Computed values

formula & space group & system & method & remark & calculated smallest direct gap [eV] & experiment \\
\hline
ordered Cs₀.₅Li₀.₅Cl (100) surface & P4/nmm & film thickness 12.1 Å & mTASK & doubtful: the cell, or its vacuum, may be too small for this result & 6.727 & - \\
ordered Cs₀.₅Na₂.₅Bi (112̄0) surface & P3m1 & film thickness 13.6 Å & DFT-r2SCAN & doubtful: the gap is so narrow that the bands may be crossed or inverted & 0.135 & - \\
CaO (calcium oxide) & P6₃/mmc & (101̄0)-oriented surface, film thickness 10.3 Å & DFT-HSE06 & - & 3.723 & bulk CaO (Fm-3m): smallest direct gap = 7.08 eV (assigned to Γ though others put the least direct gap at X, at an unstated temperature) \\
Cs₂SnBr₄I₂ (100) surface & I4/mmm & film thickness 11.9 Å & HSE12 & - & 2.518 & Cs2SnBr4I2 (alloy, Fm-3m): optical gap = 1.63 eV (film, UV-vis-NIR absorption edge) \\
PbSbO₂I & - & (110) film, ca. 11 Å thick, in the ordered crystal's own setting, outermost I sites occupied by Cl & PBEsol+D3(BJ) & - & 2.472 & - \\
KAuCl4 & P21/c & - & DFT-PBEsol & - & 1.384 & - \\
BaLaNO & R3m & (11-20) surface, 11.3 Å film & DFT-HSE06 & - & 1.671 & - \\
PbZnSeTe & P3m1 & sheet, thickness of 3 layers & r²SCAN+rVV10 & - & 0.830 & - \\